DFT results

HSE06 gives TaCa$_3$O$_6$ (R$\bar{3}$) a formation energy per atom of -2.83 eV atom⁻¹.
r²SCAN+rVV10 predicts that BeHg$_2$Te$_3$ (100) (Cmc2$_1$) has an electron affinity χ from a semilocal functional of 4.26 eV and an E$_{vac}$ − E$_{VBM}$ (semilocal DFT) of 5.07 eV.
r2SCAN gives Zr$_{32}$CuTe$_{31}$ (Cm) a shear modulus G of 47 GPa and a Young modulus of 119 GPa.
PBEsol gives Al$_2$NiY (130) (Cmcm) (no spin) a surface formation energy of 1.62 J/m^2.
GW (G0W0@r²SCAN) predicts that vanadium pentoxide (V$_2$O$_5$) (C2/m) has a calculated bandgap energy of 3.15 eV. Experiment gives V2O5 (orthorhombic Pmmn) an optical gap of 2.11 eV (powder, 300 K, UV-vis diffuse reflectance).
r²SCANh predicts that Ti$_7$NbC$_{16}$O$_{48}$ (P$\bar{1}$) has a calculated bandgap energy of 0.41 eV.
r²SCAN, against HSE06's band edges gives an interstitial H atom in SnIn$_2$ZnSb$_4$ (I$\bar{4}$2m) a formation energy of H_i⁺ at the VBM of 1.30 eV.
r2SCAN predicts that PtEr (Pnma) (remark: 4f moments left out) has a net magnetization of 0.00 μB per atom.
r²SCAN, without spin-orbit coupling, at 300 K predicts that AgCuAl2Te4 (I-4) has a conduction-band density of states effective mass of 0.15 m₀ and a hole DOS mass of 0.80 m₀.
r²SCAN+rVV10 predicts that Dy3Sb2Se (Immm) (remark: 4f moments left out) has a net magnetization of 0.00 μB per atom.
r2SCAN predicts that ZnNi$_3$ (Pm$\bar{3}$m) has a mean atomic volume of 11.0 Å³/atom.
the study of doping limits (r²SCAN+rVV10, against HSE06's band edges) predicts that CsLuCdTe3 (Cmcm) has an n-type Fermi-level limit below E$_C$ of 0.47 eV, a p-type doping limit relative to the valence band maximum of -0.33 eV and a minimum of the electron and hole doping limits of -0.33 eV.
vdW-DF-cx predicts that hafnium ditelluride (HfTe$_2$) (P$\bar{3}$m1) has an exfoliation energy of 25.7 meV/Å².
HSE06 gives Hf$_2$GeSiO$_8$ (I$\bar{4}$) (remark: without LO-TO splitting) a highest Γ-point phonon frequency of 870 cm-1.
r²SCAN+rVV10 gives Ti$_2$PSe$_2$ (0001) (R$\bar{3}$m) a surface formation energy of 0.20 J/m^2.
r2SCAN gives Ir$_7$La (Fm$\bar{3}$m) a density ρ of 19.67 g/cm^3, an E$_{hull}$ (compound itself excluded from the hull) of 285 meV/atom, an E$_{coh}$ of 6.73 eV atom⁻¹ and an electronic density of states at the Fermi level N(E$_F$) of 0.65 per eV per atom.
HSE06 gives rocksalt manganese(II) oxide a calculated smallest direct gap of 3.61 eV, a density ρ of 5.43 g/cm^3 and an E$_{hull}$ (compound itself excluded from the hull) of 28 meV/atom. When it is measured, the density is 5.39 g/cm³ (single crystal, 298 K).
r²SCAN+rVV10 gives Ag$_2$Cs$_3$F$_6$ (I4/mmm) a net magnetization of 0.00 μB per atom.
r2SCAN predicts that Ti$_{16}$H (P$\bar{3}$m1) (no spin) has a density ρ of 4.58 g/cm^3, an E$_{coh}$ of 4.56 eV atom⁻¹ and an electronic density of states at the Fermi level N(E$_F$) of 0.909 per eV per atom.
HSE06+D3 predicts that oxygen difluoride (OF$_2$) (Pnma) has a mean atomic volume of 17.2 Å³/atom.
r²SCAN+rVV10 gives CuAu-I AlGaAs$_2$ a density ρ of 4.52 g/cm^3, an E$_{hull}$ (compound itself excluded from the hull) of 4 meV/atom and an E$_{coh}$ of 3.74 eV atom⁻¹.
r²SCAN, by a search for non-collinear orders predicts that Ni$_3$O$_8$ (R$\bar{3}$) has a total magnetic moment allowing for noncollinear order of 0.00 μB per formula unit.
r²SCAN+rVV10 gives Na4SiSe4 (Pnma) a bulk modulus of 23 GPa.
r2SCAN predicts that IrMn$_3$Sc$_2$ (C2/m) (remark: the magnetic order is undecided) has a max. atomic moment of 3.37 μ_B, a magnetic polarization J of 0.28 T, an abs((N_↑ − N_↓)/(N_↑ + N_↓)) at E$_F$ of 0.00 % and a ferromagnetic stabilization energy relative to the lowest competing magnetic order of -215 meV per magnetic atom.